Simulation summary

SevenNet-l3i5 (machine-learned potential) run on yttrium tantalate in Pmn2₁ finished: ΔHf = -3.13 eV/atom [experimental value: YTaO4 (M' monoclinic, P2/c): formation enthalpy = -2067 kJ/mol (powder, 298 K, oxide melt solution calorimetry with literature oxide enthalpies)]
PBEsol run on bismuth niobate in Cmmm finished: ΔHf = -2.03 eV/atom
PET-MAD-S 1.6 (machine-learned potential) run on TaNbN2 in Pmm2 finished: ΔHf = -1.37 eV/atom
LAK run on Ba₂TiSnO₆ in P4/mmm (remark: doubtful: it includes the strain energy of another functional's geometry) finished: ΔHf = -2.97 eV/atom
r2SCAN run on TiTaRuCo₅ in Pmm2 finished: ΔHf = -0.09 eV/atom
PBE run on PZT 50/50 in P4/mmm finished: ΔHf = -2.37 eV/atom
PET-OMat-S (machine-learned potential) run on CdZn₂PAs in P4mm finished: ΔHf = -0.01 eV/atom
PBEsol run on CuPt in Pm3̄m (remark: doubtful: it includes the strain energy of another functional's geometry) finished: ΔHf = -0.07 eV/atom